First-principles data

compound; space group; system; functional; result; experimental value
tetragonal Co2Fe2N; P4/mmm; +0.8% biaxial strain in the (001) plane; DFT (PBE); "a-axis lattice constant 3.817 Å; lattice parameter c 3.666 Å; density ρ 7.574 g/cm^3; mean nearest-neighbour distance 2.026 Å; smallest first-neighbour distance of nitrogen 1.833 Å; maximum distance from N to its first-shell neighbors 1.908 Å"; -
romarchite (SnO); -; -2.4% biaxial strain in the (001) plane; PBE+D3(BJ); "a-axis lattice constant 3.746 Å; lattice parameter c 4.815 Å; density ρ 6.622 g/cm^3; mean nearest-neighbour distance 2.221 Å; smallest first-neighbour distance of oxygen 2.221 Å; maximum distance from O to its first-shell neighbors 2.221 Å"; "unstrained SnO (P4/nmm): density 6.3 g/cm³; unstrained SnO (tetragonal PbO (B10) type, P4/nmm): a = 3.804, c = 4.826 Å"
post-perovskite IrCaO3; -; +0.5% biaxial strain in the (001) plane; DFT (PBE); "a-axis lattice constant 3.225 Å; unit-cell parameter b 9.901 Å; lattice parameter c 7.335 Å; density ρ 7.948 g/cm^3; mean nearest-neighbour distance 2.089 Å; smallest first-neighbour distance of calcium 2.331 Å"; IrCaO3 (Cmcm): a = 3.146, b = 9.864, c = 7.299 Å (powder X-ray diffraction, on the paper's own axes)
tetragonal W5Si3; -; +2% uniaxial strain along [001]; DFT (PBEsol); "a-axis lattice constant 9.547 Å; lattice parameter c 5.037 Å; density ρ 14.52 g/cm^3; mean nearest-neighbour distance 2.519 Å; smallest first-neighbour distance of tungsten 2.519 Å; maximum distance from W to its first-shell neighbors 3.236 Å"; "unstrained W5Si3 (W5Si3 type, I4/mcm): a = 9.605, c = 4.964 Å; unstrained W5Si3 (W5Si3-type, D8m, I4/mcm): density 14.56 g/cm³ (X-ray)"